DFT results

GaYN2 (P3m1) was studied in HSE06 hybrid DFT, where its theoretical band gap equals 1.92 eV.
Ga4PAs2Sb (Pm) was studied in DFT (PBE), where its theoretical band gap equals 0.00 eV.
ordered W$_{0.75}$Mo$_{0.25}$S$_2$ (P$\bar{6}$m2) was studied in DFT-LDA, where its theoretical band gap equals 0.76 eV. As measured, W0.75Mo0.25S2 (alloy, P63/mmc) has an optical gap of 1.9 eV (1 layer, reflectance contrast at room temperature).
Within rev-vdW-DF2, PbZnTe2 (P3m1) is found to have a theoretical band gap of 0.16 eV.
As$_3$Sb (Pm) (at 0.5 GPa) was studied in LDA (VWN), where its theoretical band gap equals 0.00 eV.
rock-salt tin(II) telluride (Fm$\bar{3}$m) was studied in PBE+SOC (remark: doubtful: the gap is so narrow that the bands may be crossed or inverted), where its theoretical band gap equals 0.06 eV. As measured, it has a band gap of 0.18 eV.
Si$_3$GeN$_4$SeO (P1) was studied in PBEsol0, where its theoretical band gap equals 5.55 eV.
Within r2SCAN meta-GGA, ordered W$_{0.6}$Mo$_{0.4}$ (C2/m) (biaxially strained by +0.8% in the (001) plane) is found to have a theoretical band gap of 0.00 eV.
Within PBE0@PBE, In$_2$MoKF$_6$ (Fm$\bar{3}$m) is found to have a theoretical band gap of 2.62 eV.
wurtzite gallium arsenide was studied in WC, where its theoretical band gap equals 0.34 eV. Experimentally, GaAs (sphalerite, F-43m) has a band gap of 1.42 eV (298 K).
Ni3Al4 (C2/m) (-0.5% uniaxial strain along [010]) was studied in DFT-LDA, where its theoretical band gap equals 0.00 eV.
Within GW (G0W0 from PBE), InAlAsP (Pmm2) is found to have a theoretical band gap of 1.65 eV.
ordered Mg$_{0.5}$Cd$_{0.5}$B$_2$C$_2$ (P2/m) was studied in DFT (PBEsol), where its theoretical band gap equals 0.44 eV.
Zn$_3$Be$_2$Se$_2$Te$_3$ (R3m) was studied in PBEsol+U, where its theoretical band gap equals 0.89 eV.
Within SCAN, CuTi (P$\bar{6}$m2) is found to have a theoretical band gap of 0.00 eV.
A two-dimensional crystal of ordered WSnS$_{0.5}$Te$_{3.5}$ was studied in rev-vdW-DF2, where its theoretical band gap equals 0.00 eV.